Calculated properties

Formula, Space group, Case, Method, Remark, CBM effective mass [m0], observed
GeBi₄Te₇, No. 164, "(0001)-plane biaxial strain: +3%, cell clamped out of plane", DFT-LDA, -, 0.12, "GeBi4Te7 (P-3m1): electron mass 0.27 m_e (conductivity mass, strongly degenerate n-type, reflectivity)"
CsLiTa₂O₆, No. 160, -, DFT (PBEsol), -, 0.69, -
SnSi₂C₃, No. 186, -, DFT (r2SCAN), -, 0.62, -
AsBiO₄, No. 63, -, WC, -, 0.49, -
ScTaO₄, No. 115, -, PW91, doubtful, 0.68, -
MgZnSi₂As₄, No. 82, uniaxial strain ∥ [110]: -1.2%, PW91, doubtful, 0.11, -
SnSiO₄, No. 82, -, DFT (PBE), -, 0.62, -
chalcopyrite CdSiAs2, I-42d, -, DFT (PBE), -, 0.04, -
Mg₅S₄Se, No. 44, -, DFT (r2SCAN), -, 0.26, -
Sc2AlGaO6, R3, "+3.6% biaxial strain in the (0001) plane, other dimensions held", DFT-LDA, -, 0.52, -
monoclinic LiBO₂, -, "uniaxial [001] strain of -2.25%, laterally clamped", revTPSS, -, 0.60, -
CsPbBr₂Cl, No. 123, biaxially strained by +0.8% in the (100) plane, DFT (r2SCAN), -, 0.24, -
H₂TaNbO₆, No. 146, -, DFT-LDA, -, 0.68, -
Sr2HfTiO6, Amm2, "+1.5% biaxial strain in the (001) plane, other dimensions held", DFT (r2SCAN), -, 2.85, -
Ta₃NbO₁₀, No. 8, biaxially strained by +0.75% in the (100) plane, DFT (PBEsol), doubtful, 0.44, -
Sc₃Ga₂N₅, No. 12, biaxially strained by -0.75% in the (001) plane, WC, doubtful, 0.45, -
MgZn2O3, P3m1, at 12 GPa, DFT (r2SCAN), -, 0.26, -
Mo₂SeTe₃, No. 164, P3̄m1 atomic arrangement with 20% mixed pairs, TASK, -, 0.85, -
Hf3TeSSe4, Cm, -, DFT (r2SCAN), doubtful, 0.45, -
Cd₂ZnS₃, No. 119, -, DFT (r2SCAN), -, 0.17, -
SrBa₂F₆, No. 164, shear strain of +1.12% between the [0001] and [112̄0] directions, DFT (PBEsol), -, 0.49, -
CdGa₂S₄, No. 66, -, DFT (PBEsol), -, 0.13, "CdGa2S4 (I-4): electron mass 0.19 m_e (single crystal, in the basal plane, 10 K, analysis of measured exciton spectra)"
KLiTe, No. 129, biaxially strained by -1.5% in the (001) plane, DFT (PBEsol), -, 0.24, -
Sr₂H₃I, No. 164, uniaxial strain ∥ [11̄00]: -1%, DFT (r2SCAN), doubtful, 0.57, -
MnI2, C2/m, +1.6% uniaxial strain along [010], DFT-LDA, doubtful, 1.13, -
Bi₂Ga₂Al₂S₉, No. 55, -, mBJ, -, 0.41, -
KI, Fm-3m, at 1.5 GPa, DFT (r2SCAN), -, 0.33, "KI (Fm-3m) at ambient pressure: electron mass 0.536 m_e (polaron mass, cyclotron resonance)"
Pb₂ScTaO₆, No. 123, -, DFT (PBE), doubtful, 0.46, -
In4P3As, I-42m, -, mBJ, -, 0.10, -
HgZnS2, P63mc, at 4.5 GPa, PBE+U, -, 0.10, -
CdZnSe₂, No. 186, biaxially strained by +3% in the (0001) plane, DFT (PBEsol), -, 0.07, -
HfZrTi₂O₈, No. 3, -, DFT (PBE), -, 0.77, -